DFT results

[DFT (r2SCAN)] ordered Ta0.5Nb0.5N in P-6m2, substitutional O on the N site, 1 in 24: ΔE_sub = -0.82 eV
[DFT (PBEsol)] IrSi2 in Fm-3m, (111) facet, 9.8 Å film: E_surf = 1.26 J/m2
[DFT (PBEsol)] CoPd3 in Pm-3m: magnetic moment = 0.79 μB/atom; vs measured: CoPd3 (phase not stated): saturation moment per atom 0.85 μB (extrapolated to 0 K and infinite field, magnetic induction)
[HSE06@PBE] tetradymite-type Sb2SeTe2, neutral Te monovacancy, 35-atom cell (remark: doubtful: the step to a band edge, which was taken from another method's bands, may not hold here): calculated largest gap near EF = 0.206 eV, calculated energy of the lowest unoccupied state relative to the highest occupied state = 0.206 eV; vs measured: undoped Sb2SeTe2 (R-3m): band gap 0.34 eV (296 K, optical transmission)
[DFT (PBE)] OsPtO4 in Cmmm: volume per atom = 11.2 Å^3/atom
[PBE+D3] ordered Mg0.5Cd0.5Cl2 in C2/m (remark: doubtful: it includes the strain energy of another functional's geometry): enthalpy of formation = -1.55 eV per atom
[HSE06@PBE] sinoite (Si2N2O): calculated band gap = 6.51 eV
[DFT (PBEsol)] WMoC in P3m1, (11-20) facet, 4.6 Å film: E_surf = 3.51 J/m2